DFT-PBE predicts that BeMg2Te4Zn (No. 160) has a density ρ of 4.360 g cm⁻³, a ⟨dNN⟩ of 2.639 Å, an a-axis length of 4.378 Å, a length of lattice vector c of 43.59 Å and a Be-site bond length averaged over the 4 nearest neighbours of 2.581 Å. DFT-r2SCAN predicts that WGeSiO6 (P2) (at 3 GPa) has a computed bandgap energy of 2.86 eV. Experimentally, FeGe (cubic B20, P213) has a saturation moment per atom of 0.5 μB. DFT-r2SCAN predicts that hexagonal FeGe (P6/mmm) (spins ferromagnetic) has a magnetization M of 1.06 μ_B/atom. PET-MAD-S 1.6 (machine-learned potential) predicts that BiCs2H6Rb (No. 225) has a Voigt–Reuss–Hill shear modulus of 9.53 GPa, a polycrystalline Young's modulus (Hill) of 23.80 GPa, a C11 of 37.01 GPa, a C12 of 5.14 GPa, a C44 of 6.67 GPa and a Poisson's ratio (Voigt–Reuss–Hill average) of 0.248. As measured, unstrained MoN (P63mc) has a volume of 10.01 Å³/atom (diffraction). DFT (LDA) gives delta-molybdenum mononitride (No. 186) (biaxially strained by -1% in the (0001) plane) a mean atomic volume of 9.6 Å3/atom. When PtSi (Pnma) is measured, the volume is 14.79 Å³/atom (diffraction). DFT-PBEsol gives PtSi (platinum silicide) (No. 198) a mean atomic volume of 14.7 Å3/atom. DFT-PBE gives GaIn5Sb6 (No. 12) (at 0.5 GPa) a mean atomic volume of 28.0 Å3/atom. DFT (LDA) gives BInN2 (No. 156) a harmonic average of the effective mass of holes over crystal directions of 0.311 m₀.